KTlCl4 in I41/a by DFT-r2SCAN -> lattice parameter a 6.967 Å, lattice parameter c 15.21 Å, mass density 3.466 g cm⁻³, average nearest-neighbor distance 2.586 Å, average bond length from Tl to its 4 closest atoms 2.464 Å; vs experimental value: a = 6.892, c = 15.327 Å (diffraction)
Ti2Se in P63/mmc, -3.6% biaxial strain in the (0001) plane by DFT-r2SCAN -> lattice parameter a 3.165 Å, lattice parameter c 11.51 Å, mass density 5.809 g cm⁻³, average nearest-neighbor distance 2.577 Å, minimum distance from Ti to its nearest neighbors 2.577 Å, longest Ti–neighbour distance in the first coordination sphere 2.800 Å
InPS3Se in P1, +1.5% uniaxial strain along [001] by DFT-r2SCAN -> lattice parameter a 5.770 Å, cell length b 5.867 Å, lattice parameter c 6.192 Å, mass density 3.395 g cm⁻³, average nearest-neighbor distance 2.153 Å, minimum distance from S to its nearest neighbors 2.047 Å
Cs2NaLiSe2 in P-4m2 by DFT-r2SCAN -> lattice parameter a 4.868 Å, lattice parameter c 8.019 Å, mass density 3.965 g cm⁻³, average nearest-neighbor distance 3.120 Å, average bond length from Se to its 4 closest atoms 2.840 Å
Mg2EuAs2 in P-3m1, -0.5% biaxial strain in the (0001) plane by DFT-PBEsol -> lattice parameter a 4.340 Å, lattice parameter c 7.122 Å, mass density 5.009 g cm⁻³, average nearest-neighbor distance 2.726 Å, minimum distance from As to its nearest neighbors 2.639 Å, longest As–neighbour distance in the first coordination sphere 2.728 Å; vs experimental value: unstrained Mg2EuAs2 (P-3m1): a = 4.393, c = 7.321 Å (X-ray diffraction)
ordered Ga0.25Al0.75N in P-4m2, -1.2% biaxial strain in the (001) plane by DFT-r2SCAN -> lattice parameter a 3.078 Å, lattice parameter c 8.899 Å, mass density 4.072 g cm⁻³, average nearest-neighbor distance 1.891 Å, minimum distance from Al to its nearest neighbors 1.880 Å, longest Al–neighbour distance in the first coordination sphere 1.889 Å
Ca2La4CoNi3 in Cm, -1% biaxial strain in the (001) plane by DFT-r2SCAN -> lattice parameter a 8.043 Å, cell length b 7.672 Å, lattice parameter c 8.768 Å, mass density 5.491 g cm⁻³, average nearest-neighbor distance 2.853 Å, minimum distance from Ca to its nearest neighbors 3.372 Å
wurtzite AlN in P63mc by DFT-r2SCAN -> lattice parameter a 3.105 Å, lattice parameter c 4.975 Å, mass density 3.277 g cm⁻³, average nearest-neighbor distance 1.887 Å, minimum distance from Al to its nearest neighbors 1.887 Å, longest Al–neighbour distance in the first coordination sphere 1.899 Å; vs experimental value: a = 3.11, c = 4.965 Å (cph), density = 3.26 g/cm³ (hexagonal, theoretical)
InCu2Bi in Pm, at 8 GPa by DFT-PBEsol -> lattice parameter a 3.707 Å, cell length b 3.898 Å, lattice parameter c 5.150 Å, mass density 10.79 g cm⁻³, average nearest-neighbor distance 2.563 Å, mean Cu-site bond distance (CN = 9) 2.694 Å
ordered GeSe0.5S0.5 in Pmc21 by r²SCAN+rVV10 -> lattice parameter a 3.706 Å, cell length b 4.494 Å, lattice parameter c 10.75 Å, mass density 4.751 g cm⁻³, average nearest-neighbor distance 2.455 Å
BaZn2GaSn in Fmm2 by DFT-r2SCAN (remark: doubtful: the k-mesh, or the interpolation on it, may be too coarse) -> lattice parameter a 6.491 Å, cell length b 6.531 Å
AgAlSnS4 in I-4, +0.8% biaxial strain in the (001) plane by DFT-r2SCAN -> lattice parameter a 5.834 Å, lattice parameter c 10.00 Å, mass density 3.725 g cm⁻³, average nearest-neighbor distance 2.326 Å, minimum distance from Sn to its nearest neighbors 2.417 Å, longest Sn–neighbour distance in the first coordination sphere 2.417 Å
ordered InP0.5As0.375Sb0.125 in P3m1 by DFT-r2SCAN -> lattice parameter a 4.276 Å, lattice parameter c 28.19 Å, mass density 5.167 g cm⁻³, average nearest-neighbor distance 2.599 Å
AsP5 in Cm by r²SCAN+D3(BJ) -> lattice parameter a 10.68 Å, cell length b 3.339 Å, lattice parameter c 8.051 Å, mass density 3.123 g cm⁻³, average nearest-neighbor distance 2.245 Å, cell angle beta (conventional cell) 121.6 °
Mg3Hg2ZnTe6 in P3m1 by DFT-r2SCAN -> lattice parameter a 4.557 Å, lattice parameter c 22.34 Å, mass density 5.394 g cm⁻³, average nearest-neighbor distance 2.773 Å
Rb2TeO4 in I-42m by DFT-r2SCAN -> lattice parameter a 6.687 Å, lattice parameter c 9.251 Å, mass density 2.911 g cm⁻³, average nearest-neighbor distance 2.109 Å
ordered In0.5Ga0.5As0.75Sb0.25 in P3m1, +1.6% uniaxial strain along [1-100] by DFT-r2SCAN -> lattice parameter a 4.273 Å, lattice parameter c 14.02 Å, mass density 5.419 g cm⁻³, average nearest-neighbor distance 2.556 Å, minimum distance from Sb to its nearest neighbors 2.738 Å, longest Sb–neighbour distance in the first coordination sphere 2.822 Å
Li2TiN2 in P-3m1 by DFT-r2SCAN -> lattice parameter a 3.065 Å, lattice parameter c 5.373 Å, mass density 3.411 g cm⁻³, average nearest-neighbor distance 1.991 Å, average bond length from Ti to its 6 closest atoms 2.104 Å
Zr3C2 in P-3m1, +1.5% biaxial strain in the (11-20) plane by DFT-r2SCAN -> lattice parameter a 3.381 Å, lattice parameter c 8.222 Å, mass density 6.142 g cm⁻³, average nearest-neighbor distance 2.287 Å, minimum distance from C to its nearest neighbors 2.259 Å, longest C–neighbour distance in the first coordination sphere 2.421 Å
CsCuO in Cmcm by DFT-HSE06 -> lattice parameter a 5.872 Å, cell length b 10.74 Å, lattice parameter c 5.149 Å, mass density 4.344 g cm⁻³, average nearest-neighbor distance 2.228 Å; vs experimental value: a = 5.899, b = 10.238, c = 5.086 Å (diffraction, on the paper's own axes)
K2Na2TiTe4 in C222, +2% biaxial strain in the (100) plane by DFT-HSE06 -> lattice parameter a 6.973 Å, cell length b 15.02 Å, lattice parameter c 7.441 Å, mass density 2.909 g cm⁻³, average nearest-neighbor distance 2.941 Å, minimum distance from Na to its nearest neighbors 3.031 Å
WNi3Mg2 in P4/mmm by DFT-r2SCAN -> lattice parameter a 2.740 Å, lattice parameter c 10.72 Å, mass density 8.433 g cm⁻³, average nearest-neighbor distance 2.612 Å
ordered Ba0.5Ca0.5Mg in C2/m by DFT-PBEsol -> lattice parameter a 8.310 Å, cell length b 8.318 Å, lattice parameter c 3.987 Å, mass density 2.724 g cm⁻³, average nearest-neighbor distance 3.551 Å, average bond length from Ba to its 14 closest atoms 3.787 Å
zinc-blende SiGe in F-43m by DFT-HSE06 -> lattice parameter a 5.551 Å, mass density 3.911 g cm⁻³, average nearest-neighbor distance 2.404 Å, minimum distance from Ge to its nearest neighbors 2.404 Å, longest Ge–neighbour distance in the first coordination sphere 2.404 Å